DFT results

* 4Hb-TaS2 in P63/mmc: r2SCAN+D3(BJ)-ATM volume 19.4 Å³/atom; vs measured: TaS2 (Fmm2): volume 35.06 Å³/atom (diffraction)